Computed values

1. rocksalt scandium monosulfide, compare: structure: RPBE RPBE equilibrium volume 18.27 A^3/atom, energy of formation E_f at the RPBE level -1.759 eV/atom; vs measured: volume = 17.23 Å³/atom (diffraction), formation enthalpy = -413 kJ/mol, or -2.14 eV/atom (powder, 298 K, mass-loss Knudsen effusion)
2. Ba2As in P-3m1, no. 164, compare: mixture: RPBE RPBE equilibrium volume 56.04 A^3/atom, energy of formation E_f at the RPBE level -0.896 eV/atom; vs measured: Ba2As (I4/mmm): volume = 38.07 Å³/atom (diffraction)
3. Ti9Hf3K4N16 in Pm, no. 6, compare: mixture: RPBE RPBE equilibrium volume 12.24 A^3/atom, energy of formation E_f at the RPBE level -1.127 eV/atom
4. chalcopyrite BeSiP2, compare: mixture: RPBE RPBE equilibrium volume 17.19 A^3/atom, energy of formation E_f at the RPBE level -0.378 eV/atom
5. PdPtIn2 in Fm-3m, compare: mixture: RPBE RPBE equilibrium volume 18.63 A^3/atom, energy of formation E_f at the RPBE level -0.431 eV/atom
6. Co2GeSi in P21, compare: mixture: RPBE RPBE equilibrium volume 11.90 A^3/atom, energy of formation E_f at the RPBE level -0.321 eV/atom
7. Ru5Si in P-62m, compare: mixture: RPBE RPBE equilibrium volume 13.79 A^3/atom, energy of formation E_f at the RPBE level -0.028 eV/atom
8. IrBaSi3 in I4mm, no. 107, compare: mixture: RPBE RPBE equilibrium volume 19.90 A^3/atom, energy of formation E_f at the RPBE level -0.497 eV/atom
9. V4FeMn15N20 in P4/m, no. 83, compare: mixture: RPBE RPBE equilibrium volume 9.21 A^3/atom, energy of formation E_f at the RPBE level -0.220 eV/atom, largest magnetic moment on any atom in GGA-RPBE 3.02 μ_B
10. Bi2SnPt3 in P6_3/mmc, no. 194, compare: mixture: RPBE RPBE equilibrium volume 23.30 A^3/atom, energy of formation E_f at the RPBE level -0.339 eV/atom
11. ZrNi2Sb in P6_3/mmc, no. 194, compare: mixture: RPBE RPBE equilibrium volume 16.52 A^3/atom, energy of formation E_f at the RPBE level -0.536 eV/atom
12. Hf2Lu2N in P-3m1, no. 164, compare: mixture: RPBE RPBE equilibrium volume 21.06 A^3/atom, energy of formation E_f at the RPBE level -0.537 eV/atom, largest magnetic moment on any atom in GGA-RPBE 0.16 μ_B
13. AuCu5CsP2 in P4/mmm, no. 123, compare: mixture: RPBE RPBE equilibrium volume 20.45 A^3/atom, energy of formation E_f at the RPBE level -0.185 eV/atom
14. NaHgVO4 in Imma, compare: mixture: RPBE RPBE equilibrium volume 15.60 A^3/atom, energy of formation E_f at the RPBE level -1.554 eV/atom
15. InMn2N in P6_3/mmc, no. 194, compare: mixture: RPBE RPBE equilibrium volume 13.79 A^3/atom, energy of formation E_f at the RPBE level -0.056 eV/atom, largest magnetic moment on any atom in GGA-RPBE 2.73 μ_B
16. Zr3K4Se6 in R-3m, no. 166, compare: mixture: RPBE RPBE equilibrium volume 29.38 A^3/atom, energy of formation E_f at the RPBE level -1.148 eV/atom